HgTiPt2 in Fm-3m by PBE => electronic density of states near the Fermi level (within about 0.2 eV) 0.709 states/eV per atom, ⟨v_F⟩ 4.509 10⁵ m/s
LiAsSe2 in P4/mmm by PBE (remark: doubtful) => electronic density of states near the Fermi level (within about 0.2 eV) 0.191 states/eV per atom, ⟨v_F⟩ 3.739 10⁵ m/s
TiGe in P63/mmc by LDA => electronic density of states near the Fermi level (within about 0.2 eV) 0.265 states/eV per atom
Ag2CuSn in P-6m2, at 12 GPa by PBEsol+D3+SOC => electronic density of states near the Fermi level (within about 0.2 eV) 0.309 states/eV per atom
Sr2TaSnO6 in P4/mmm, at 1.5 GPa by LAK (remark: doubtful) => electronic density of states near the Fermi level (within about 0.2 eV) 0.127 states/eV per atom
ordered ZrSe0.5S0.5 in Imm2, on the lattice of Ti2SeS by LAK => electronic density of states near the Fermi level (within about 0.2 eV) 0.073 states/eV per atom
CoRu2 in Fm-3m by r2SCAN => electronic density of states near the Fermi level (within about 0.2 eV) 1.177 states/eV per atom, ⟨v_F⟩ 3.496 10⁵ m/s, spin polarization near E_F -9.46 %, largest local magnetic moment (spin contribution) 1.396 μ_B
NbWS4, sheet, +2.4% biaxial strain in its plane by PBEsol => electronic density of states near the Fermi level (within about 0.2 eV) 0.400 states/eV per atom, elastic strain energy 18.00 meV per atom, mean in-plane 2D stress (positive = tensile) 3.768 N/m
Na2Mg5Sn3 in I4/mmm by PBEsol (remark: doubtful) => electronic density of states near the Fermi level (within about 0.2 eV) 0.300 states/eV per atom
Ag2NiSn in Fm-3m by PBEsol => electronic density of states near the Fermi level (within about 0.2 eV) 0.496 states/eV per atom, ⟨v_F⟩ 6.535 10⁵ m/s
NiCu in Pm-3m by PBE (remark: doubtful) => electronic density of states near the Fermi level (within about 0.2 eV) 1.214 states/eV per atom, spin polarization near E_F -44.09 %
cadmium germanium phosphide in R3m, +3% biaxial strain in the (0001) plane by r²SCAN+D3(BJ) => electronic density of states near the Fermi level (within about 0.2 eV) 0.194 states/eV per atom, ⟨v_F⟩ 3.322 10⁵ m/s
Ti4ZnSnC2 in P-6m2 by PBE => electronic density of states near the Fermi level (within about 0.2 eV) 0.463 states/eV per atom
niobium disulfide, sheet, +1.5% biaxial strain in its plane by PBEsol => electronic density of states near the Fermi level (within about 0.2 eV) 0.878 states/eV per atom, elastic strain energy 6.103 meV per atom, mean in-plane 2D stress (positive = tensile) 2.172 N/m
ZrTiN in Cmmm by PBE => electronic density of states near the Fermi level (within about 0.2 eV) 0.542 states/eV per atom
Li3Ag3PAs in P3m1 by r²SCAN+rVV10 => electronic density of states near the Fermi level (within about 0.2 eV) 0.027 states/eV per atom
ZrNbSi2 in Pmmm by PBE => electronic density of states near the Fermi level (within about 0.2 eV) 0.577 states/eV per atom, ⟨v_F⟩ 5.140 10⁵ m/s
Ba2Sc2CAs2 in P-6m2 by PBE (remark: doubtful) => electronic density of states near the Fermi level (within about 0.2 eV) 0.446 states/eV per atom
1T-platinum diselenide, at 1 GPa by PBE+D3(BJ) => electronic density of states near the Fermi level (within about 0.2 eV) 0.241 states/eV per atom, ⟨v_F⟩ 4.810 10⁵ m/s, free-carrier plasma energy averaged over all directions 3.058 eV, in-plane Drude plasma frequency 3.219 eV, bare c-axis plasma frequency ω_p,c 2.707 eV, directionally averaged resistivity–mean free path product 27.59 10⁻¹⁶ Ω m² [lab value: PtSe2 (P-3m1): plasma energy 1.09 eV (in the basal plane, at 10 K, from infrared reflectivity, on a single crystal); PtSe2 (P-3m1) at ambient pressure: plasma energy 1.09 eV (in the basal plane, 10 K, Drude-Lorentz fit to infrared conductivity)]
PtNiAl3 in P3m1 by PBEsol => electronic density of states near the Fermi level (within about 0.2 eV) 0.210 states/eV per atom
ordered CsBa1.5Sr1.5 in R3m by PBE => electronic density of states near the Fermi level (within about 0.2 eV) 1.668 states/eV per atom
gamma-titanium aluminide in P4/mmm by PBE => electronic density of states near the Fermi level (within about 0.2 eV) 0.907 states/eV per atom, ⟨v_F⟩ 3.696 10⁵ m/s, G_VRH 69.28 GPa, Young's modulus E in the Hill approximation 173.1 GPa, stiffness matrix element C11 196.9 GPa, stiffness matrix element C12 64.62 GPa [lab value: TiAl (γ, P4/mmm): shear modulus 70.1 GPa, Young's modulus 170 GPa (298 K, approximate)]
PdPb2 in I4/mcm, +3% uniaxial strain along [001], other dimensions held by PBE => electronic density of states near the Fermi level (within about 0.2 eV) 0.543 states/eV per atom, elastic strain energy 5.818 meV per atom, uniaxial normal stress (compression negative) 2.462 GPa
MoReS3Se in P3m1, +1.5% biaxial strain in the (0001) plane, other dimensions held by PBE+D3(BJ) => electronic density of states near the Fermi level (within about 0.2 eV) 0.475 states/eV per atom, elastic strain energy 4.918 meV per atom, direction-averaged in-plane stress σ_ip (positive for tension) 2.857 GPa
cobalt aluminide in Cm, +2% biaxial strain in the (010) plane by LDA => electronic density of states near the Fermi level (within about 0.2 eV) 0.918 states/eV per atom, spin polarization near E_F -14.73 %, largest local magnetic moment (spin contribution) 0.317 μ_B
ReC2 in P63/mmc, on the lattice of ReB2 by PBEsol => electronic density of states near the Fermi level (within about 0.2 eV) 0.591 states/eV per atom, free-carrier plasma energy averaged over all directions 8.345 eV, in-plane Drude plasma frequency 7.830 eV, bare c-axis plasma frequency ω_p,c 9.290 eV, directionally averaged resistivity–mean free path product 4.629 10⁻¹⁶ Ω m², basal-plane resistivity scaling figure of merit (ρ_0λ) 5.702 10⁻¹⁶ Ω m²
tantalum phosphide in P-6m2, +2.4% biaxial strain in the (0001) plane, other dimensions held by LDA => electronic density of states near the Fermi level (within about 0.2 eV) 0.176 states/eV per atom, ⟨v_F⟩ 3.832 10⁵ m/s, elastic strain energy 23.56 meV per atom, direction-averaged in-plane stress σ_ip (positive for tension) 9.825 GPa
AgCu2Al3 in Fmm2, +0.8% biaxial strain in the (001) plane by PBEsol => electronic density of states near the Fermi level (within about 0.2 eV) 0.305 states/eV per atom, elastic strain energy 0.964 meV per atom, direction-averaged in-plane stress σ_ip (positive for tension) 1.324 GPa
SbI2 in I4/mmm by PBE+D3(BJ) => electronic density of states near the Fermi level (within about 0.2 eV) 0.529 states/eV per atom, ⟨v_F⟩ 5.514 10⁵ m/s, free-carrier plasma energy averaged over all directions 3.797 eV, in-plane Drude plasma frequency 4.407 eV, bare c-axis plasma frequency ω_p,c 2.103 eV, directionally averaged resistivity–mean free path product 20.24 10⁻¹⁶ Ω m²
ordered Ba0.5Sr0.5RuO3 in Amm2 by PBEsol => electronic density of states near the Fermi level (within about 0.2 eV) 0.598 states/eV per atom
Sr2RuBiO6 in P4/mmm by PBE => electronic density of states near the Fermi level (within about 0.2 eV) 0.324 states/eV per atom, spin polarization near E_F -65.82 %, largest local magnetic moment (spin contribution) 1.099 μ_B
ScGa3C in Pm-3m by LDA (remark: doubtful) => electronic density of states near the Fermi level (within about 0.2 eV) 0.610 states/eV per atom